Co5Ag3 (space group P3m1), no spin; PBEsol; length of lattice vector a 2.609 Å; c 17.06 Å; mass density 10.21 g/cc; mean nearest-neighbor separation 2.490 Å
Al2Ga2B3P7 (space group R3m); r2SCAN; length of lattice vector a 3.580 Å; c 62.56 Å; mass density 3.175 g/cc; mean nearest-neighbor separation 2.130 Å
Ni2Co3Y (space group P6/mmm), ↑↑ spin arrangement; PBEsol; length of lattice vector a 4.780 Å; c 3.958 Å; mass density 8.122 g/cc; mean nearest-neighbor separation 2.459 Å
Co2MnTa (space group P4/mmm), ↑↑↓ spin order; PBEsol; length of lattice vector a 3.653 Å; c 3.573 Å; mass density 12.32 g/cc; mean nearest-neighbor separation 2.550 Å
TlKO (space group C2/m), ε_[010] = -1.2%, uniaxial; PBEsol; length of lattice vector a 12.89 Å; unit-cell parameter b 3.561 Å; c 6.259 Å; mass density 6.287 g/cc; mean nearest-neighbor separation 2.448 Å; shortest Tl–neighbor distance in the first coordination shell 2.352 Å; vs measured: TlKO (C2/m): a = 12.87, b = 3.621, c = 6.286 Å (structure determination, on the paper's own axes)
Ag2CoSc3 (space group P4/mmm), biaxially strained by +1.5% in the (001) plane; PBEsol; length of lattice vector a 3.231 Å; c 10.30 Å; mass density 6.326 g/cc; mean nearest-neighbor separation 2.824 Å; shortest Co–neighbor distance in the first coordination shell 2.723 Å; longest Co–neighbour distance in the first coordination sphere 2.723 Å
Sn2AuNi3 (space group P63/mmc), biaxially strained by +1.5% in the (0001) plane; r2SCAN; length of lattice vector a 5.177 Å; c 8.702 Å; mass density 10.04 g/cc; mean nearest-neighbor separation 2.606 Å; shortest Ni–neighbor distance in the first coordination shell 2.589 Å; longest Ni–neighbour distance in the first coordination sphere 2.639 Å
K2AuCuSe2 (space group C2/m), -0.75% biaxial strain in the (010) plane; HSE06; length of lattice vector a 14.90 Å; unit-cell parameter b 4.933 Å; c 5.241 Å; mass density 4.281 g/cc; mean nearest-neighbor separation 2.647 Å; shortest K–neighbor distance in the first coordination shell 3.286 Å
D03 SnNi3, at p = 8 GPa; r2SCAN; length of lattice vector a 5.792 Å; mass density 10.07 g/cc; mean nearest-neighbor separation 2.508 Å; shortest Ni–neighbor distance in the first coordination shell 2.508 Å; longest Ni–neighbour distance in the first coordination sphere 2.508 Å; relative change in volume ΔV/V0 -3.871 %; vs measured: SnNi3 (Fe3Al type (D0_3), Fm-3m) at ambient pressure: a = 5.98 Å
SnTe (space group Pm-3m); r2SCAN; length of lattice vector a 3.882 Å; mass density 6.991 g/cc; mean nearest-neighbor separation 3.362 Å; vs measured: SnTe (cubic, Fm-3m): density 6.5 g/cm³ (298 K)
C3H5AuClN (space group P21/m), at p = 0.5 GPa; r2SCAN+D3(BJ); length of lattice vector a 4.238 Å; unit-cell parameter b 6.099 Å; c 9.899 Å; mass density 3.751 g/cc; mean nearest-neighbor separation 1.285 Å; shortest H–neighbor distance in the first coordination shell 1.088 Å; vs measured: C3H5AuClN (P21/m): a = 4.463, b = 6.301, c = 10.063 Å (single crystal, 203 K, single-crystal X-ray diffraction, on the paper's own axes)
Ga5In2As5Sb2 (space group R3m); r2SCAN; length of lattice vector a 4.196 Å; c 72.01 Å; mass density 5.427 g/cc; mean nearest-neighbor separation 2.514 Å